Calculated properties

At the DFT (PBEsol) level, CuAgCl<sub>2</sub> in P-4m2 (at 1 GPa) shows a volume change of -2.257 %. According to GFN1-xTB (tight binding), SnSi3 in P-4m2 has a V/N of 24 Å³ per atom. According to GLLB-SC, HfZr<sub>2</sub>TiO<sub>8</sub> in Pm (remark: doubtful) has a directionally averaged hole effective mass (harmonic mean) of 1.927 m0. According to DFT-LDA, Sn<sub>2</sub>GeSi in Pmm2 (+2% biaxial strain in the (001) plane) has a strain-induced change in total energy of 6.089 meV/atom and an average in-plane normal stress (+ tensile, − compressive) of 1.755 GPa. According to DFT (PBEsol), InGaN2 in Cm has a directionally averaged hole effective mass (harmonic mean) of 0.172 m0. According to AM05, MnNbP<sub>2</sub> in P-3m1 has a V/N of 14 Å³ per atom. At the DFT-LDA level, WMo<sub>3</sub>Te<sub>8</sub> in Pm (+1% biaxial strain in the (001) plane) shows a DOS within ~0.4 eV of E<sub>F</sub> of 0.351 states/eV per atom. According to PET-MAD-S 1.6 (machine-learned potential), Al<sub>3</sub>As<sub>2</sub>Sb in I-4m2 has a heat of formation of -0.5 eV/atom. According to DFT (PBEsol), TiCrN<sub>2</sub> in P4/mmm (-2.4% biaxial strain in the (110) plane) has a (110) out-of-plane strain of 1.026 %. According to B3LYP, zincblende AgCl has a theoretical direct band gap of 2.555 eV. When AgCl (Fm-3m) is measured, the smallest direct gap is 5.1 eV (roughly, at an unstated temperature, from the absorption edge). At the DFT (PBE) level, CdZnS<sub>2</sub> in R3m shows a V/N of 23 Å³ per atom. At the r2SCAN0 level, monoclinic KO<sub>3</sub>Cl (+2.25% shear strain between [100] and [010]) shows a theoretical direct band gap of 8.233 eV. Measurements on unstrained KO3Cl (P21/m) find a band gap of 8.0 eV (reflection and photoemission yield spectra). At the DFT (PBE) level, Pb<sub>2</sub>AlNbO<sub>6</sub> in P4/mmm (+3% uniaxial strain along [110], other dimensions held) shows an avg. NN distance r<sub>NN</sub> of 2.125 Å, a minimum distance from Al to its nearest neighbors of 1.954 Å and a longest Al–X distance (X = first-shell neighbor) of 2.023 Å. At the rev-vdW-DF2 level, BN in P-6m2 (+3% biaxial strain in the (0001) plane) shows a theoretical direct band gap of 4.164 eV. Measurements on BN (hexagonal (layered), P63/mmc) find a smallest direct gap of 6.42 eV (film, 300 K, photocurrent excitation spectroscopy). According to DFT (r2SCAN), Hf<sub>3</sub>GeO<sub>8</sub> in P-42m (on the lattice of Hf3ZrO8) has a theoretical direct band gap of 4.524 eV. At the MEAM (force field) level, hcp Cu shows a V/N of 12 Å³ per atom. Experiment gives Cu (Fm-3m) a volume of 11.60 Å³/atom (diffraction). According to AM05, HfGeO4 in R-3m has a directionally averaged hole effective mass (harmonic mean) of 0.969 m0. At the DFT (r2SCAN) level, Zr<sub>5</sub>C<sub>2</sub>N<sub>3</sub> in R-3m (+3% biaxial strain in the (0001) plane) shows a DOS within ~0.2 eV of E<sub>F</sub> of 0.248 states/eV per atom, a strain-induced change in total energy of 34.87 meV/atom and an average in-plane normal stress (+ tensile, − compressive) of 14.40 GPa. According to DFT (PBEsol), V<sub>2</sub>CrTa<sub>3</sub>C<sub>6</sub> in C2/m (+1.6% biaxial strain in the (100) plane) has a total magnetic moment per atom of 0.1 μB per atom. According to optB88-vdW, 2H-WTe<sub>2</sub> in P6<sub>3</sub>/mmc has a V/N of 27 Å³ per atom. At the DFT-LDA level, HfZrTi<sub>2</sub>O<sub>8</sub> in P2 (remark: doubtful: it includes the strain energy of another functional's geometry) shows a heat of formation of -3.7 eV/atom. According to DFT (PBE), SbAgF4 in R-3m has a heat of formation of -1.8 eV/atom. At the GFN1-xTB (tight binding) level, SnSi<sub>3</sub>Ge<sub>4</sub> in Pmm2 (+2% biaxial strain in the (001) plane, other dimensions held) shows a strain-induced change in total energy of 9.407 meV/atom and an average in-plane normal stress (+ tensile, − compressive) of 2.961 GPa. According to DFT-LDA, Pb<sub>4</sub>Zn<sub>4</sub>S<sub>7</sub>Se in Cm has a theoretical energy band gap of 1.5 eV. At the PET-OMat-S (machine-learned potential) level, Mg2ZnO3 in P3m1 (-2.4% biaxial strain in the (0001) plane) shows a strain-induced change in total energy of 9.090 meV/atom and an average in-plane normal stress (+ tensile, − compressive) of -5.158 GPa. At the DFT (PBE) level, La2MnAlO6 in P4/mmm (at 4 GPa) (remark: doubtful) shows an electron spin polarization in an energy window around E<sub>F</sub> of 89.50 % and a maximum spin magnetic moment on a single atom of 3.146 μB. According to DFT (PBE), Cs<sub>2</sub>SnBr<sub>3</sub>I<sub>3</sub> in Fmm2 (+0.75% biaxial strain in the (001) plane) has a V/N of 45 Å³ per atom. At the DFT (PBE) level, Li<sub>2</sub>AlBZrO<sub>6</sub> in R3m shows an avg. NN distance r<sub>NN</sub> of 1.731 Å. At the DFT (PBE) level, HfZrS2Se2 in C2 (C2 order with 50% unlike pairs) (remark: doubtful: it includes the strain energy of another functional's geometry) shows an energy per atom referenced to the C2-ordered phase with 67% unlike pairs of -0.022 meV/atom. At the r2SCAN+rVV10 level, Sc<sub>2</sub>FeAl<sub>3</sub> in R-3m (remark: doubtful) shows a V/N of 17 Å³ per atom. According to DFT (PBE), KSbO<sub>3</sub> in R-3 (+6.75% shear strain between [0001] and [11-20]) has a strain-induced change in total energy of 4.965 meV/atom and a τ<sub>shear</sub> of 1.479 GPa. According to DFT (r2SCAN), ZrV<sub>5</sub>CN<sub>5</sub> in P3m1 (+2% biaxial strain in the (0001) plane) has a DOS within ~0.4 eV of E<sub>F</sub> of 0.455 states/eV per atom and an average in-plane normal stress (+ tensile, − compressive) of 12.27 GPa.